Computed values

HfZrGe2 in P21/m, 4 + 4 superlattice by SevenNet-l3i5 (machine-learned potential) -> G<sub>VRH</sub> 43.68 GPa, aggregate Young's modulus Y (VRH) 117.5 GPa, Poisson's ratio from the Hill-averaged bulk and shear moduli 0.345, longitudinal sound velocity v<sub>l</sub> (polycrystalline) 4.487 km s⁻¹, speed of sound (shear waves, polycrystal) 2.182 km s⁻¹, Debye temperature Θ<sub>D</sub> from the average sound velocity 274.6 K
VWNi<sub>8</sub> in No. 59, periodic 2/2 multilayer by MACE-MPA-0 (machine-learned potential) -> bulk elastic modulus 208 GPa
MgCN2 in R-3m by HSE06 hybrid DFT -> CBM effective mass 0.86 m_0
B11 TiAu in No. 129 by DFT (PBEsol) -> cell volume per atom 16.4 Å^3/atom; vs measured: TiAu (Pm-3m): volume 17.23 Å³/atom (diffraction)
SrCaMgH<sub>6</sub> in No. 156, periodic 1/1 multilayer by HSE06 hybrid DFT -> crystallographic density D<sub>x</sub> 2.592 g/cc, mean nearest-neighbour distance 2.046 Å, cell parameter a 5.377 Å, c 4.044 Å, average distance between Sr and its 12 nearest neighbours 2.590 Å, average distance between Ca and its 12 nearest neighbours 2.581 Å
ordered Ta<sub>0.25</sub>Nb<sub>0.75</sub>Co in No. 107 by N12 -> N(E) within ~0.4 eV of E<sub>F</sub> 1.169 states/eV per atom
GeP, sheet, two layers, parallel, P over Ge by HSE06+D3 -> cell parameter a 3.616 Å, mean nearest-neighbour distance 2.333 Å, out-of-plane distance between the outermost atoms 12.39 Å, vertical separation of the two layer centers 7.864 Å
CsCl-type RhIn in Pm-3m by r2SCAN meta-GGA -> formation enthalpy -0.50 eV per atom